DFT results

When CsAlGe3O8 (#2) is calculated with r²SCAN+rVV10, the formation energy per atom is -2.21 eV per atom.

We ran HSE06 on HgI2 (C2/m) and found that its calculated bandgap is 2.61 eV. When HgI2 (tetragonal (red), P42/nmc) is measured, the band gap is 2.1 eV (single crystal).

When BaP$_2$N$_4$ (#162) is calculated with PBE, the calculated bandgap is 4.14 eV.

When CoMn$_2$F$_6$ (#12) is calculated with PBE+U, the calculated minimum vertical gap between the valence and conduction bands is 3.19 eV.

We ran r2SCAN on LiEu$_2$N (#164) and found that its net magnetic moment μ is 0.00 μB/atom.

We ran r2SCAN on RhO(OH) (Pmn21) and found that its formation energy per atom is -1.03 eV per atom.

We ran r2SCAN on Na$_2$Li$_2$B$_2$O$_5$ (#63) and found that its volume per atom is 9.9 Å^3/atom. As measured, it has a volume of 10.07 Å³/atom (296 K, diffraction).

We ran PBE on Na3Mn2GeP (P4mm) and found that its formation energy per atom is -0.09 eV per atom.

We ran r2SCAN on L10 TiRh and found that its formation energy per atom is -0.79 eV per atom. Measurements on TiRh (phase not stated) find a formation enthalpy of -143 kJ/mol (calorimetry at 1400 K, high-temperature mixing calorimetry).

We ran r2SCAN on KCuH$_4$ (#140) and found that its net magnetic moment μ is 0.00 μB/atom.

When MoCl3 (Pmmn) is calculated with r²SCAN+rVV10, the formation energy per atom is -1.25 eV per atom. Experimentally, MoCl3 (phase not stated) has a formation enthalpy of -92.5 kcal/mol (298 K).

We ran HSE06 on RbScSnO4 (Pm) and found that its volume per atom is 16.7 Å^3/atom.

When Ba5O3I4 (Imm2) is calculated with r²SCAN+rVV10, the proportion of oxygen p states at the valence band edge is 78 %.

When LiMnF$_4$ (#18) is calculated with r²SCAN+U, the calculated bandgap is 2.07 eV.

We ran PBE on W$_3$Mo$_2$Re$_2$C$_7$ (#5) and found that its net magnetic moment μ is 0.00 μB/atom.

When CoGeWO6 (P42nm) is calculated with r²SCAN+U, the density ρ is 7.31 g/cc and the energy relative to competing phases is 50 meV per atom.

When RbOsCl$_6$ (#129) is calculated with r²SCAN+rVV10, the volume per atom is 28.6 Å^3/atom.

When Li$_2$MnVF$_6$ (#146) is calculated with r²SCAN+U, the maximum local magnetic moment is 4.26 μ_B, the J$_s$ is 0.00 T and the lowest energy among non-FM spin configurations, referenced to FM is -47 meV per magnetic atom.

When K$_3$BeF$_5$ (#215) is calculated with HSE06, the net magnetic moment μ is 0.00 μB/atom.

When K4PtTe2 (R-3m) is calculated with r²SCAN+rVV10, the net magnetic moment μ is 0.00 μB/atom.

We ran r²SCAN+rVV10 on WSeS (Pnma) and found that its density ρ is 8.24 g/cc and its cohesive energy (E$_{coh}$) is 5.48 eV per atom.

We ran r²SCAN+U+rVV10 on MnTaBr$_6$ (#58) and found that its formation energy per atom is -1.07 eV per atom.

When ZrPtGe (P-62m) is calculated with r2SCAN, the shear modulus G is 51.1 GPa and the Young modulus is 140 GPa.

We ran PBE on Sc2Mg7Ti2Ni3 (P4/mmm) and found that its net magnetic moment μ is 0.00 μB/atom.